formula	space group	case	method	result	lab value
byströmite (MgSb₂O₆)	-	+3% biaxial strain in the (001) plane, other dimensions held	PBE0@PBE	calculated bandgap energy 3.00 eV	unstrained MgSb2O6 (P42/mnm): band gap 4.05 eV (powder, UV-vis diffuse reflectance)
CsNS	Amm2, No. 38	-	PBEsol	E_form 0.03 eV per atom	-
In5GaSe6	-	sheet, +1.2% biaxial strain in its plane	TPSS	calculated bandgap energy 1.40 eV	-
InAlN₂	P3m1, No. 156	on the lattice of ScAlN2	PBEsol	average electron effective mass 0.18 mₑ	-
Sc4YAl2N7	R3m	-	PET-OMat-S+D3(BJ) (machine-learned potential)	elastic stiffness c44 138.4 GPa	-
SnO₂	P4₂/nmc, No. 137	-	LDA	hole conductivity effective mass (directional harmonic mean) 1.016 mₑ	-
Ge₂Si₅	Imma, No. 74	-	PET-OMat-S (machine-learned potential)	volume 21.3 Å³/atom	-
Hf₂Te₂P	-	nanosheet, on the lattice of Ti2Te2P	WC	electron work function 4.77 eV	-
MgBr₂	-	nanosheet	PBE+D3(BJ)	average electron effective mass 0.52 mₑ	-
ScBN₂	Cmm2, No. 35	-	r2SCAN+rVV10	volume 13.4 Å³/atom	-
MnP-type NiSi	Pnma, No. 62	-	PW91	volume 12.3 Å³/atom	volume 12.10 Å³/atom (diffraction)
Co₂PdNi	R3̄m, No. 166	-3% biaxial strain in the (0001) plane, other dimensions held	PBEsol	calculated bandgap energy 0.00 eV	-